Sn3Mg4S7 (Imm2, no. 44), pressurized to 0.5 GPa; LDA; computed band gap: 0.2 eV
In4Ni (Im-3m, no. 229); HSEsol (remark: doubtful); density of states within about 0.2 eV of the Fermi level: 0.437 states/eV per atom; shear modulus (Hill average): 22.25 GPa; Young's modulus (Hill average): 60.52 GPa; Poisson's ratio (Hill average): 0.360; longitudinal speed of sound in a polycrystal: 3.611 km/s; transverse speed of sound in a polycrystal: 1.688 km/s
Ni2AgCu5 (C2/m); r2SCAN; shortest distance from Cu to its first shell of neighbours: 2.467 Å; longest distance from Cu to its first shell of neighbours: 2.679 Å
Ni3O2 (Cmcm, no. 63); SOGGA; density of states within about 0.2 eV of the Fermi level: 1.097 states/eV per atom; spin polarisation near the Fermi level: -52.89 %; largest spin moment on one atom: 0.859 μB
Bi2S3 (R-3c); PBEsol; shear modulus (Hill average): 11.05 GPa; Young's modulus (Hill average): 31.05 GPa; elastic constant C11: 67.20 GPa; elastic constant C12: 51.96 GPa; elastic constant C13: 47.30 GPa; vs experiment: Bi2S3 (Pnma): Young's modulus 41.5 GPa
SnAgNi2 (Ama2, no. 40), pressurized to 6 GPa; r2SCAN; volume: 14 Å³/atom
cinnabar (HgS) (P3221), +1.5% shear strain between [1-100] and [11-20]; r²SCAN+D3(BJ); hole mass (harmonic mean over directions): 1.073 m_e; energy relative to the unstrained cell: 0.243 meV/atom; shear stress: 0.217 GPa
IrSrBa2S6 (Fm-3m, no. 225); LDA (remark: doubtful: a missing or small moment may come from starting with too little spin, or none); density of states within about 0.2 eV of the Fermi level: 1.324 states/eV per atom
W4Ti5 (I4/mmm, no. 139); PET-OMAD-S (machine-learned potential); shear modulus (Hill average): 35.90 GPa; Young's modulus (Hill average): 99.94 GPa; elastic constant C11: 209.2 GPa; elastic constant C12: 122.5 GPa; elastic constant C13: 125.1 GPa; elastic constant C33: 224.9 GPa
ZrCa2S2Se2 (I4/mmm, no. 139); HSE06; computed band gap: 0.6 eV
vacancy-ordered double perovskite Rb2SeBr6, +2.4% strain along [111], no Poisson relaxation; PBEsol; computed smallest direct gap: 1.950 eV
Bi2ScS4 (R-3m, no. 166), cell parameters taken from ScBi2Se4; r²SCAN+rVV10; mean distance to the nearest neighbour: 2.672 Å; mean distance from the S site to its 3 nearest neighbours: 2.669 Å
Hf2Al (I4/mmm); PET-OMat-S (machine-learned potential); energy of formation: -0.2 eV/atom
Heusler GaMnCo2 (Fm-3m, no. 225), -0.8% uniaxial strain parallel to [110]; PBEsol+SOC; density of states within about 0.2 eV of the Fermi level: 0.555 states/eV per atom; largest spin moment on one atom: 2.653 μB; largest orbital moment on one atom, in size: 0.017 μB; vs experiment: unstrained GaMnCo2 (L21, Fm-3m): ordered moment 3 μB (for Mn)
InIr2U2 (P4/mbm, no. 127); PBEsol; density: 16.23 g/cm³; mean distance to the nearest neighbour: 2.779 Å; lattice constant a: 7.598 Å; lattice constant c: 3.458 Å; mean distance from the Ir site to its 9 nearest neighbours: 2.871 Å; vs experiment: a = 7.596 Å (X-ray diffraction)
GaIr2Fe4Si (P-4m2, no. 115); PET-OMat-S (machine-learned potential); lowest optical phonon at the zone centre (negative if imaginary): 88.81 cm⁻¹
ordered In0.25Ga0.25Al0.5P (R3m, no. 160); r2SCAN; energy of formation: -0.6 eV/atom
La2Rh4FeP3 (P-4m2); rMGGAC; net moment: 0.3 μB/atom
ReVMo2S8 (Imm2, no. 44), +2.4% biaxial strain parallel to (010); rev-vdW-DF2; volume: 18 Å³/atom
sodium bismuth disulfide (I4_1/amd, no. 141); HSE06@PBE; computed smallest direct gap: 1.283 eV; vs experiment: NaBiS2 (alloy, Fm-3m): band gap 1.4 eV (nanostructure, optical absorption)
Zn7Cu (R-3m, no. 166); SevenNet-0 (machine-learned potential); volume: 14 Å³/atom
Sn2SSe, sheet; HSE06@PBE; electron affinity: 3.0 eV
GaPbInF6 (P312, no. 149); PBEsol (remark: doubtful: two programs disagree under PBEsol); refractive index at 193 nm: 1.720
C6H6N2O2 (Pna2_1, no. 33), pressurized to 2 GPa; r²SCAN+D3(BJ) (remark: without LO-TO splitting); top optical phonon: 3475 cm-1
CuNCO (P2_1/m, no. 11); LDA; hole mass (harmonic mean over directions): 1.758 m_e
NiRhAl2 (Imm2); r2SCAN; density: 6.823 g/cm³; mean distance to the nearest neighbour: 2.486 Å; lattice constant a: 2.859 Å; lattice constant b: 7.636 Å; lattice constant c: 4.807 Å; mean distance from the Rh site to its 12 nearest neighbours: 2.668 Å
La2GaTe (P4/mmm); r²SCAN+D4 (remark: doubtful: it includes the strain energy of another functional's geometry); energy relative to the Cmcm structure: 72.41 meV/atom
Sn3Hf2Se10 (C2/m, no. 12), -1.5% biaxial strain parallel to (001); vdW-DF2; density of states within about 0.4 eV of the Fermi level: 0.261 states/eV per atom
SnCd6S3Se4 (R3m); PET-OMAD-S (machine-learned potential); lowest optical phonon at the zone centre (negative if imaginary): 31.20 cm⁻¹
Sr2In6Si (P-3m1); HSE06; energy of formation: -0.3 eV/atom
Li4CdN2 (C2/m), +2.4% biaxial strain in the (0001) plane; MN15-L; median energy of the optical transitions: 3.923 eV
SnAl5Pd3Ru3 (Cmm2, no. 35), -1% biaxial strain parallel to (001); MACE-MPA-0 (machine-learned potential); volume: 14 Å³/atom